Computed values

formula & space group & method & elastic shear modulus [GPa] & elastic modulus [GPa] & Poisson ratio (ν) & ρ_calc [g/cm3] & hydrostatic bulk modulus [GPa] & A^U & experiment \\
\hline
zinc-blende aluminum arsenide & F4̄3m & r2SCAN meta-GGA & 45.0 & 113 & 0.25 & 3.70 & 75.9 & 0.52 & shear modulus = 42.4 GPa, Young's modulus = 116 GPa, Poisson's ratio = 0.3 (zincblende), density = 3.76 g/cm³ (cubic, 300 K), bulk modulus = 78.1 GPa \\
Ba₅Bi₂O₂ & P4/mmm & r²SCAN+rVV10 & 17.4 & 45.6 & 0.31 & 6.19 & 40.3 & 1.7 & - \\
CaNi₅P₂ & Immm & r2SCAN meta-GGA & 73.0 & 188 & 0.29 & 6.40 & 146 & 0.53 & - \\
Ti2Ge3Si & C2221 & r2SCAN meta-GGA & 98.6 & 235 & 0.19 & 6.16 & 126 & 0.30 & - \\
diphosphorus trisulfide (P₂S₃) & Pmn2₁ & r²SCAN+rVV10 & 8.3 & 21.7 & 0.30 & 2.12 & 13.7 & 24 & - \\
UH₁₂C₈O₆ & P1̄ & r²SCAN+rVV10 & 18.9 & 47.8 & 0.26 & 3.07 & 18.5 & 17 & - \\
FeTi₄Te₈ & C2/m & r²SCAN+rVV10 & 30.2 & 74.2 & 0.23 & 6.42 & 45.7 & 0.59 & - \\
Ti₂AlC & R3̄m & r2SCAN meta-GGA & 105 & 253 & 0.20 & 4.02 & 142 & 0.61 & Ti2AlC (211 MAX phase, P63/mmc): density = 4.1 g/cm³; Ti2AlC (MAX phase, P63/mmc): bulk modulus = 144 GPa; Ti2AlC (P63/mmc): shear modulus = 118.8 GPa (polycrystal, 298 K, resonant ultrasound spectroscopy), Young's modulus = 278 GPa (polycrystal, resonant ultrasound spectroscopy), Poisson's ratio = 0.19 (polycrystal, ultrasonic speeds of sound) \\
C₁₁H₁₃NO & P2₁ & r²SCAN+rVV10 & 5.5 & 14.3 & 0.29 & 1.31 & 10.0 & 5.7 & - \\
K₆MnS₄ & P6₃mc & r²SCAN+rVV10 & 12.6 & 32.5 & 0.29 & 2.19 & 25.7 & 0.10 & - \\
YAgAl₃ & I4̄m2 & r2SCAN meta-GGA & 50.4 & 126 & 0.25 & 4.71 & 84.3 & 0.09 & - \\
La₃Cu₄P₄F₂ & I4/mmm & r2SCAN meta-GGA & 51.5 & 133 & 0.29 & 6.36 & 107 & 0.32 & - \\
ScHfPt₆ & P4/mmm & r2SCAN meta-GGA & 106 & 276 & 0.30 & 18.2 & 234 & 0.34 & - \\
ZrNi2P2 & I4/mmm & r2SCAN meta-GGA & 64.9 & 175 & 0.35 & 6.97 & 189 & 0.54 & - \\
Pd₅Si₃ & C2/c & r2SCAN meta-GGA & 46.4 & 128 & 0.38 & 8.86 & 172 & 0.37 & - \\
V₄InGaC₂ & P6̄m2 & r2SCAN meta-GGA & 122 & 298 & 0.22 & 6.84 & 177 & 0.06 & - \\